DFT results

* La2SbTe (space group #123): DFT-LDA lowest optical-branch frequency at the BZ center (negative for an imaginary mode) 56.61 cm-1
* monoclinic Cu2S3Sn: DFT (PBEsol) lowest optical-branch frequency at the BZ center (negative for an imaginary mode) 55.26 cm-1
* AuBaSi3 (space group #107): r2SCAN meta-GGA ΔH_f -0.38 eV atom⁻¹
* CdP2Si (space group #33), in the ZnSiP2 lattice: HSE06 hybrid DFT calculated bandgap energy 2.47 eV [experiment: unstrained CdP2Si (I-42d): band gap = 2.2 eV]
* BiLaRb2Se4 (space group #10): DFT (PBEsol) Debye temperature from elastic constants 197.5 K
* GaTiZr2 (space group #123): HSE06 hybrid DFT (remark: doubtful: it includes the strain energy of another functional's geometry) ΔH_f -0.30 eV atom⁻¹
* TiHg (space group P4/nmm): r2SCAN+D3(BJ)-ATM (remark: doubtful) density of states within about 0.2 eV of the Fermi energy 0.749 states/eV per atom, mean Fermi velocity ⟨v_F⟩ 3.676 10⁵ m/s
* W2MoSi (space group P42/mmc): PBEsol+DMFT largest long-lived d-shell local moment in the paramagnetic state 0.017 μ_B, maximum short-time (τ = 0) d-shell moment 1.731 μ_B, mass enhancement m*/m 1.032
* Na2Pd3O4 (space group Immm): HSE06 hybrid DFT ΔH_f -0.92 eV atom⁻¹
* SrAlLaIn (space group P4mm): optB88-vdW (remark: doubtful) mean Fermi velocity ⟨v_F⟩ 3.853 10⁵ m/s
* GaPdPtTi (space group #216): r2SCAN meta-GGA density of states within about 0.2 eV of the Fermi energy 0.728 states/eV per atom, mean Fermi velocity ⟨v_F⟩ 3.386 10⁵ m/s
* F6InRh (space group #148): DFT (PBEsol) (remark: doubtful) orientationally averaged effective hole mass (harmonic average) 5.880 m₀
* KBaHf2O6 (space group Fm-3m): PBEsol+SOC density of states within about 0.2 eV of the Fermi energy 0.604 states/eV per atom
* TeO2 (space group C2), at 6 GPa: DD-r2SCANH calculated smallest valence-to-conduction band gap at the same k-point 4.274 eV [experiment: TeO2 (alpha-TeO2 (paratellurite), P41212) at ambient pressure: smallest direct gap = 3.79 eV (powder, diffuse reflectance spectroscopy)]
* Ag2ZnPbSe4 (space group I-4): PET-OMAD-S (machine-learned potential) ΔH_f -0.22 eV atom⁻¹
* As2Cd (space group #98), -4.5% biaxial strain parallel to (110): DFT (PBEsol) strain energy 37.53 meV per atom, mean in-plane normal stress in the tension-positive convention -5.663 GPa
* BaCaPd (space group #11): DFT (PBEsol) Debye temperature from elastic constants 149.5 K
* wulfenite (PbMoO4) (space group I41/a), at 6 GPa: r2SCAN meta-GGA ΔV/V -6.660 %
* GeO4Si (space group #65), -1% biaxial strain parallel to (001): HSE06 hybrid DFT calculated bandgap energy 5.42 eV
* N2SrZr (space group #166): HSE06 hybrid DFT calculated smallest valence-to-conduction band gap at the same k-point 1.739 eV
* Cu2LiSe4V (space group #111): mBEEF (remark: doubtful) orientationally averaged effective hole mass (harmonic average) 0.725 m₀
* CuLaLuNi (space group #38): HSE06 hybrid DFT calculated bandgap energy 0.00 eV
* AgNi4Sn (space group F-43m), on the lattice of AgCu4Sn: DFT (PBEsol) density of states within about 0.2 eV of the Fermi energy 1.203 states/eV per atom
* LuBr2Cl (space group P1): optB88-vdW lowest optical-branch frequency at the BZ center (negative for an imaginary mode) 50.11 cm-1